According to GGA-PBEsol, Zn3Mg3Se5Te (P3m1) has a mh* (harmonic average over directions) of 0.313 m₀, a Voigt–Reuss–Hill shear modulus of 18.91 GPa, an aggregate Young's modulus Y (VRH) of 50.63 GPa, a second-order elastic constant C11 of 79.75 GPa and a second-order elastic constant C12 of 41.58 GPa. At the PBEsol+U+SOC level, Fe2SrO6 (P-31m) (remark: not the ground state) shows a conduction-band effective mass of 1.42 m₀. According to GGA-PBEsol, Ga5As4Sb (Imm2) (remark: without LO-TO splitting) has a top zone-centre optical mode of 260 cm⁻¹. At the optB88-vdW level, Zr2Hf3Sc (P-62m) shows a calculated energy gap of 0.00 eV. At the GGA-PBEsol level, PdNi3Ru4P4 (P-43m) (remark: doubtful) shows a DOS near EF (about ±0.4 eV) of 0.526 states/eV per atom. According to SevenNet-0 (machine-learned potential), NaAgPtCl6 (P312) has a formation energy of -0.84 eV/atom. According to GGA-PBEsol, GeSi7 (R3) (lattice parameters set to SnSi7 values) has a DOS near EF (about ±0.2 eV) of 0.145 states/eV per atom. According to r²SCAN, AlY3As4 (R3m) has a conduction-band effective mass of 0.17 m₀. As measured, In2O3 (Ia-3) has an optical gap of 3.75 eV (direct, undoped). According to r²SCAN, bixbyite In2O3 (ε_biax = -1.2% in the (001) plane) has a calculated energy gap of 1.70 eV. At the PET-MAD-S 1.6+D3(BJ) (machine-learned potential) level, B5N4P (I-4) shows a B0 of 291 GPa. According to MACE-MPA-0 (machine-learned potential), MgScPt (Cmcm) has a B0 of 96 GPa. According to GGA-PBEsol, AlV4TiC2 (P-6m2) has a lowest zone-center optical phonon frequency (negative if imaginary) of -108.1 cm⁻¹. At the r²SCAN level, Cu2AuZr (Pmm2) shows an electron-phonon coupling constant λ of 0.461 and a mean free path of electrons at room temperature of 5.820 nm. According to SOGGA, Mo2W2Te5Se3 (Pm) (remark: doubtful: it includes the strain energy of another functional's geometry) has a mixing energy relative to WMoSe4 and WMoTe4 in the P-6m2 structure of 17.05 meV/atom. According to GFN1-xTB (tight binding), InAl3P3As (Pmm2) has an average volume per atom of 22.6 Å³ per atom. According to HSE, Cd3GeN (Pm-3m) has a calculated energy gap of 0.00 eV. At the r²SCAN level, Pt2Si (I4/mmm) (shear strain of +3.6% between the [110] and [001] directions) shows a lowest zone-center optical phonon frequency (negative if imaginary) of 136.1 cm⁻¹. According to GGA-PBEsol, NiZrB4 (Cmmm) has an average volume per atom of 8.7 Å³ per atom. When unstrained NbNi3 (Pmmn) is measured, the volume is 12.44 Å³/atom (diffraction). At the GGA-PBEsol level, NbNi3 (Pmmn) (-2% uniaxial strain along [010]) shows an average volume per atom of 11.8 Å³ per atom. At the LAK level, In2LiSbS2 (I-4m2) (remark: doubtful: it includes the strain energy of another functional's geometry) shows a formation energy of -0.84 eV/atom. According to HSE, SnCdCuAgSeS3 (P1) (ε_biax = -3% in the (010) plane) has a calculated Eg (direct) of 1.131 eV, an energy relative to the unstrained structure of 10.17 meV/atom and a mean biaxial stress (tension positive) of -2.263 GPa. According to MS0, Hg2Mg2TeSe3 (Fmm2) has a mh* (harmonic average over directions) of 0.242 m₀ and a mixing energy relative to MgHgTe2 and MgHgSe2 in the P-4m2 structure of 6.797 meV/atom. According to r²SCAN, Li3PSe4 (Pmn21) has a calculated energy gap of 2.26 eV. At the rev-vdW-DF2 level, RuLaBa2O6 (P-1) (ε_biax = +1% in the (100) plane) (remark: not the ground state) shows a magnetization M of 0.30 μB/atom. At the GGA-PBEsol level, Y4Hf3ZrSb4 (C2/m) shows a longitudinal wave speed cL in a polycrystal of 4.235 km/s, a polycrystalline shear wave velocity of 2.354 km/s and a ΘD (elastic) of 269.9 K. Experimentally, InSe (R3m) has a band gap of 1.29 eV (γ). At the B1WC level, gamma-InSe (R3m) shows a calculated energy gap of 1.10 eV. According to r²SCAN, hexagonal WSi2 (P6222) (+0.5% uniaxial strain along [1-100]) has an energy relative to the unstrained structure of 0.420 meV/atom and a uniaxial stress (tension positive) of 2.005 GPa. According to AM05, NiFeHfSi2 (I-4m2) (-2.4% uniaxial strain parallel to [001]) has a calculated energy gap of 0.00 eV. According to r2SCAN+D3(BJ), C2BrNO (P-1) has an average volume per atom of 18.9 Å³ per atom. According to HSE, Sn4AsI2Br3 (C2/m) has an average distance d_avg from I to the 3 nearest atoms of 3.142 Å and an average distance d_avg from Br to the 3 nearest atoms of 3.068 Å. At the r²SCAN level, Zr3SeS (Cmcm) shows an a-axis length of 5.072 Å, a length of lattice vector b of 16.30 Å, a c-axis length of 5.079 Å, a mass density of 6.085 g/cm³ and an average nearest-neighbor distance ⟨dNN⟩ of 2.670 Å. At the TPSS level, Cd2MgS2Te (Imm2) (remark: doubtful) shows a mh* (harmonic average over directions) of 0.384 m₀.